How well do first-principles methods describe BaMo2O4(PO4)2 (P21/c)?

### Volume
| source | value | notes |
|---|---|---|
| r²SCAN | 13.5 Å³/atom | calculated |
| measured | 13.28 Å³/atom | diffraction |